Within Stillinger-Weber (force field), CdS (space group #186) (biaxially strained by -0.5% in the (101̄0) plane) is found to have an E_strain of 0.515 meV per atom and a half-trace of the in-plane stress tensor (compression negative) of -0.676 GPa.
Sr6FeNi3O12 (space group R32) was studied in PBE+U, where its net magnetization equals 0.3 μB/atom.
Within PBE+D3(BJ), GaS (space group #166) (biaxially strained by -2.4% in the (0001) plane) is found to have a unit-cell edge length a of 3.530 Å, a lattice parameter c of 23.38 Å, a theoretical density of 4.020 g/cm³, a mean nearest-neighbour distance of 2.335 Å, a shortest Ga–X distance (X in the first shell) of 2.335 Å and a maximum first-shell Ga–neighbour separation r_max of 2.451 Å. In experiments on unstrained GaS (3-layer polytype, R-3m), a = 3.605, c = 23.45 Å (powder X-ray diffraction). In experiments on unstrained GaS (hexagonal, P63/mmc), the density is 3.75 g/cm³.
NbTe₄ (space group #124) was studied in PBE, where its volume equals 31 Å³/atom. In experiments on it, the volume is 27.67 Å³/atom (diffraction).
Within r2SCAN, NbTaN₂ (space group #187) (P6̄m2 chemical order, 25% hetero-pairs) is found to have a D(E) averaged from about 0.4 eV below to about 0.4 eV above E_F of 0.080 states/eV per atom.
Within PBEsol+U, CuAlAsCl (space group #160) is found to have a calculated minimum direct energy gap of 1.411 eV.
Within MACE-MPA-0+D3(BJ) (machine-learned potential), LaYS₃ (space group #156) (remark: without LO-TO splitting) is found to have an ω_max(Γ) of 286 1/cm.
Within PBE+D3(BJ), SnCdO₂ (space group #129) (fixed SnZnO₂ cell) is found to have a mean nearest-neighbour distance of 2.214 Å and an average of the 4 shortest interatomic distances from the Cd site of 2.206 Å.
TaNb6C7 (space group P-6m2) was studied in PET-MAD-S 1.6 (machine-learned potential), where its volume equals 12 Å³/atom.
CdZnSi2O6 (space group R3) was studied in RPBE+D3 (remark: doubtful), where its hole effective mass (harmonic mean over directions) equals 2.314 mₑ.
Al₂GeSiO₇ (space group #8) was studied in WC, where its conduction-band effective mass equals 0.46 mₑ.
Ru2RhCo (space group Pmm2) was studied in PBEsol, where its maximum first-shell Co–neighbour separation r_max equals 2.665 Å.
In₂Ga₃YN₆ (space group #156) (biaxially strained by -1.5% in the (0001) plane) was studied in PET-MAD-S 1.6+D3(BJ) (machine-learned potential), where its volume equals 13 Å³/atom.
Within r²SCAN0, CrF₂ (space group #14) (biaxially strained by +2.4% in the (100) plane) is found to have a max. atomic spin moment m_s of 3.791 μ_B. As measured, CrF2 (P21/c) has an ordered moment of 3.6 μB (for Cr, give or take 0.2, at 1.9 K, by neutron diffraction, on a powder).
Mn2ZnS3 (space group C2/m) (Immm order) was studied in PBEsol (remark: not the ground state), where its D(E) averaged from about 0.4 eV below to about 0.4 eV above E_F equals 0.528 states/eV per atom, its near-E_F spin polarization equals -18.55 % and its max. atomic spin moment m_s equals 3.777 μ_B.
Within PBEsol, 4H-ZnS (starting from P63mc structure 2) is found to have a ΔH_f of -0.8 eV atom⁻¹. Experiment gives ZnS (sphalerite, F-43m) a formation enthalpy of -202.9 kJ/mol (298 K).